{"formula": "BaPb3O4", "sg": "Cmmm", "xc": "HSE06 hybrid DFT", "remark": "doubtful: it includes the strain energy of another functional's geometry", "formation energy [eV per atom]": -1.27}
{"formula": "Ni2Fe2Co2Pd", "sg": "Cm", "case": "R3m order with 0% unlike pairs", "xc": "r2SCAN-L", "density of states within about 0.4 eV of the Fermi level [states/eV per atom]": 0.984, "spin polarisation near the Fermi level [%]": -66.12, "largest spin moment on one atom [μB]": 2.739}
{"formula": "TaIr3", "sg": "R-3m", "xc": "OFR2", "density of states within about 0.4 eV of the Fermi level [states/eV per atom]": 0.398, "energy relative to the Pm-3m structure [meV/atom]": 5.27}
{"formula": "VMo5Si2", "sg": "P-4m2", "case": "on the lattice of VMo5Ge2", "xc": "HSE06 hybrid DFT", "calculated band gap [eV]": 0.00}
{"formula": "C20H17N3O3", "sg": "P1", "case": "at 1.5 GPa", "xc": "rVV10", "lattice constant a [Å]": 5.242, "lattice constant b [Å]": 8.795, "lattice constant c [Å]": 9.137, "density [g/cm³]": 1.532, "mean distance to the nearest neighbour [Å]": 1.145, "shortest distance from C to its first shell of neighbours [Å]": 1.086, "lab value": "C20H17N3O3 (P1): a = 5.707, b = 8.886, c = 9.503 Å (single crystal, 293 K, single-crystal X-ray diffraction, on the paper's own axes)"}
{"formula": "HfZr3S6Se2", "sg": "P3m1", "xc": "r2SCAN+rVV10", "onset of strong absorption (10 per μm) [eV]": 1.745, "reflectance at 589 nm [%]": 34.58, "refractive index at 589 nm": 3.464, "extinction coefficient at 589 nm": 1.118, "refractive index at 193 nm": 2.126, "extinction coefficient at 193 nm": 1.996}
{"formula": "InSe", "sg": "C2/m", "case": "-2% uniaxial strain along [100]", "xc": "HSE06+D3", "calculated band gap [eV]": 1.79, "lab value": "unstrained InSe (layered): band gap 1.29 eV (indirect)"}
{"formula": "PoBiBr", "sg": "P3m1", "case": "+3% uniaxial strain along [11-20], other dimensions held", "xc": "PBE0", "onset of strong absorption (10 per μm) [eV]": 2.489, "reflectance at 589 nm [%]": 33.56, "refractive index at 589 nm": 3.751, "extinction coefficient at 589 nm": 0.114, "refractive index at 193 nm": 0.494, "extinction coefficient at 193 nm": 1.911}
{"formula": "WMo2Se4Te2", "sg": "P-6m2", "xc": "HSE12", "calculated band gap [eV]": 0.95}
{"formula": "Zn4AlGaO7", "sg": "P6_3/mmc", "case": "+3% biaxial strain in the (0001) plane, other dimensions held", "xc": "r2SCAN meta-GGA", "calculated band gap [eV]": 1.66}
{"formula": "UPd5Al2", "sg": "I4/mmm", "case": "+1.5% biaxial strain in the (110) plane", "xc": "r2SCAN meta-GGA", "density of states within about 0.2 eV of the Fermi level [states/eV per atom]": 0.678, "spin polarisation near the Fermi level [%]": 69.22, "largest spin moment on one atom [μB]": 2.349}
{"formula": "NbRh4Al5", "sg": "P4/mmm", "xc": "BLYP", "density of states within about 0.2 eV of the Fermi level [states/eV per atom]": 0.325}
{"formula": "TiAg", "sg": "Pm-3m", "xc": "SCAN", "density of states within about 0.2 eV of the Fermi level [states/eV per atom]": 0.681, "mean Fermi velocity [10⁵ m/s]": 3.974, "spin polarisation near the Fermi level [%]": 4.42, "largest spin moment on one atom [μB]": 0.785}
{"formula": "rhombohedral BaTiO3", "xc": "HSE06 hybrid DFT", "calculated smallest direct gap [eV]": 4.335, "lab value": "BaTiO3 (tetragonal, P4mm): smallest direct gap 3.13 eV (single crystal, 298 K, from k^2 extrapolation, optical absorption edge)"}
{"formula": "Al7PSb6", "sg": "I-4m2", "xc": "r2SCAN meta-GGA", "formation energy [eV per atom]": -0.29}
{"formula": "CoRuAs2", "sg": "P21/m", "xc": "PET-OMat-S (machine-learned potential)", "shear modulus (Hill average) [GPa]": 69.90, "Young's modulus (Hill average) [GPa]": 182.9, "Poisson's ratio (Hill average)": 0.308, "longitudinal speed of sound in a polycrystal [km/s]": 5.357, "transverse speed of sound in a polycrystal [km/s]": 2.820, "elastic Debye temperature [K]": 383.8}
{"formula": "PbHg4S5", "sg": "I4/mmm", "case": "at 2 GPa", "xc": "HSE06 hybrid DFT", "calculated band gap [eV]": 0.00}
{"formula": "Al4Ni3Ag", "sg": "P-4m2", "case": "+0.8% uniaxial strain along [001]", "xc": "DFT (PBEsol)", "density of states within about 0.2 eV of the Fermi level [states/eV per atom]": 0.334, "energy relative to the unstrained cell [meV/atom]": 0.377, "uniaxial stress, positive in tension [GPa]": 1.260}
{"formula": "TiNi2In", "sg": "P4/mmm", "xc": "DFT (PBEsol)", "formation energy [eV per atom]": -0.36, "lab value": "TiNi2In (Fm-3m): formation enthalpy -114 kJ/mol (298 K, direct reaction calorimetry)"}
{"formula": "ordered HgS0.4Te0.6", "sg": "I-4m2", "case": "+3.38% shear strain between [001] and [110]", "xc": "SG4", "energy relative to the unstrained cell [meV/atom]": 1.613, "shear stress [GPa]": 0.496}
{"formula": "MnFe3PtNi3", "sg": "Imm2", "case": "-1% biaxial strain in the (001) plane", "xc": "DFT (PBEsol)", "volume [Å³ per atom]": 11.4}
{"formula": "Ir2Rh4Al3Ge3", "sg": "Pmmm", "xc": "PET-OMat-S (machine-learned potential)", "bulk modulus [GPa]": 188}
{"formula": "AlGaNb2O8", "sg": "Cm", "case": "+1% uniaxial strain along [001], other dimensions held", "xc": "GW (G0W0 from r2SCAN)", "calculated smallest direct gap [eV]": 5.812}
{"formula": "ordered Ta0.8Nb0.2Se2", "sg": "Cm", "xc": "r2SCAN+D3(BJ)", "density [g/cm³]": 8.052, "mean distance to the nearest neighbour [Å]": 2.578, "lattice constant a [Å]": 18.96, "lattice constant b [Å]": 3.450, "lattice constant c [Å]": 10.24, "β of the conventional cell [°]": 98.42}